Calculated properties

[MACE-MPA-0 (machine-learned potential)] Zn₂Ga₃AlO₈ in R3̄m, #166, neutral vacancy on the oxygen sublattice (V_O) (next to 3 Ga and 1 Zn), 28 atoms per supercell, pure elements as reference: formation energy E_f = 5.27 eV
[PBEsol] CuPt-type In₀.₅Al₀.₅P, (112̄0) facet, film 4.0 angstroms in thickness: VBM depth below vacuum = 5.76 eV
[SevenNet-0+D3(BJ) (machine-learned potential)] Mo₃WP₄Br₄, nanosheet: formation energy from the elements = -0.42 eV per atom
[RPBE] ordered Hf₀.₅Ti₀.₅N in P4/mmm, #123, (110) facet, film 4.4 angstroms in thickness (remark: doubtful: it includes the strain energy of another functional's geometry): surface energy σ = 1.08 J/m²
[r2SCAN] NbSiAs in P4/nmm, #129: formation energy from the elements = -0.65 eV per atom
[PET-OMat-S (machine-learned potential)] Si2N2O in Cmc21, Ge substituting for Si, 1 in 12: energy of substitution = 2.84 eV
[PBEsol] rutile TiO₂, (001) facet, film 7.4 angstroms in thickness: electron affinity χ = 4.14 eV; vs observed: TiO2 (rutile, P42/mnm): electron affinity = 3.9 eV (approximate)
[HSE06@PBE] ordered Cd₀.₅Hg₀.₅S in P4̄m2, #115: calculated largest energy gap near the Fermi level = 1.125 eV, calculated energy gap between occupied and unoccupied states = 1.125 eV
[PBEsol] ordered Sc₀.₅Al₀.₅N in C2/m, #12, (010) facet, film 7.6 angstroms in thickness: average nearest-neighbor distance ⟨dNN⟩ = 2.015 Å, film thickness measured between the outermost atomic centers = 6.070 Å, smallest interatomic separation = 1.912 Å
[PBEsol] Pb₆S₅Se in C2/m, #12, (100) facet, film 12.6 angstroms in thickness: VBM depth below vacuum = 4.49 eV
[PBEsol] Al₃InAsSb₃ in R3m, #160: B0 = 54 GPa
[PBE] fcc In: density of electronic states g(E) within roughly 0.4 eV on either side of the Fermi level = 0.511 states/eV per atom, Hill shear modulus = 5.55 GPa, aggregate Young's modulus Y (VRH) = 15.79 GPa, C11 = 38.44 GPa, C12 = 31.88 GPa, C44 = 7.89 GPa; vs observed: In (I4/mmm): shear modulus = 3.7 GPa; In (face-centered tetragonal, I4/mmm): Young's modulus = 11 GPa (298 K)
[PBE+D3(BJ)] SnGeSi₄N₈ in Pm, #6, neutral vacancy on the silicon sublattice (V_Si) (site 1 of 4), 28-atom supercell: M_tot per cell = 4 Bohr magnetons, maximum local spin moment = 0.854 Bohr magnetons
[PBEsol+D3(BJ)] CdAl in R3̄m, #166, (101̄0) facet, film 5.1 angstroms in thickness (remark: doubtful): density of electronic states g(E) within roughly 0.2 eV on either side of the Fermi level = 0.274 states/eV per atom
[PBE] LiSi₂N₃ in Cmc2₁, #36, (110) facet, film 9.2 angstroms in thickness: calculated lowest direct band-gap energy E_dir = 3.818 eV
[rev-vdW-DF2] GeBiSbTe₄ in Pm, #6: cell parameter a = 7.481 Å, lattice parameter b = 4.318 Å, unit-cell edge length c = 14.05 Å, density ρ = 6.795 g/cm3, average nearest-neighbor distance ⟨dNN⟩ = 3.004 Å, conventional unit-cell parameter β = 100.3 degrees
[LDA] CoCuAl3 in P3m1, (11-20) surface, 8.1 Å film: WF = 4.84 eV
[r²SCAN+rVV10] Pb₂Bi₂Te₅ in P3̄m1, #164, neutral interstitial lead (Pbᵢ), 36-atom supercell: largest displacement magnitude among host-lattice atoms = 0.515 Å
[r2SCAN] ordered Sn₀.₂₅Si₀.₇₅ in P3m1, #156, (112̄0) facet, H-terminated 6.0 Å slab: electron affinity χ = 2.96 eV
[PBEsol] Al₅PAs₃Sb in Cm, #8: directional harmonic mean hole mass ⟨1/mh*⟩⁻¹ = 0.338 m_0, Hill shear modulus = 37.90 GPa, aggregate Young's modulus Y (VRH) = 96.35 GPa, Poisson's ratio (Voigt–Reuss–Hill average) = 0.271, theoretical Vickers hardness (Hv, empirical model) = 5.722 GPa
[PBEsol] ordered AlAs₀.₅P₀.₅ in P3m1, #156, neutral vacancy on the phosphorus sublattice (V_P), 36-atom supercell: calculated largest energy gap near the Fermi level = 0.626 eV, calculated energy gap between occupied and unoccupied states = 0.000 eV
[PBEsol] BiGaO₃ in R32, #155: density ρ = 8.432 g/cm3, average nearest-neighbor distance ⟨dNN⟩ = 2.077 Å, cell parameter a = 5.564 Å, unit-cell edge length c = 14.40 Å, average distance from Ga to its 6 nearest neighbors = 2.050 Å
[PBE] GaSb, (110) film, about 11 Å thick, with P for the outermost Sb: VBM depth below vacuum = 4.73 eV
[PBE] InGaAlN₃ in P3m1, #156: V/N = 12.8 Å³ per atom
[LDA] SnGeSiN₄ in P2₁/m, #11: cell parameter a = 8.082 Å, lattice parameter b = 3.098 Å, unit-cell edge length c = 8.195 Å
[PBEsol] CoNi₂ in P3̄m1, #164, (0001) facet, film 18.0 angstroms in thickness: total magnetic moment per atom = 1.02 Bohr magnetons per atom
[RPBE] h-BN-type MgO, (101̄0) facet, film 12.1 angstroms in thickness: calculated bandgap energy = 3.13 eV; vs observed: bulk MgO (rock salt, Fm-3m): band gap = 7.83 eV
[r2SCAN] Mg₆Zn₂Te₇Se in Imm2, #44: V/N = 25.8 Å³ per atom
[r2SCAN] KAlTe₂ in I4/mcm, #140: V/N = 32.7 Å³ per atom
[HSE06@PBE] Ga2TeSe, sheet (remark: doubtful): electron affinity χ = 3.72 eV
[LDA] K2CdSiSe4 in I-4, (100) surface, 3.8 Å film: VBM depth below vacuum = 5.20 eV
[revPBE] ordered Si₀.₅Ge₀.₂₅Sn₀.₂₅ in Cm, #8, (010) facet, film 5.1 angstroms in thickness: WF = 4.04 eV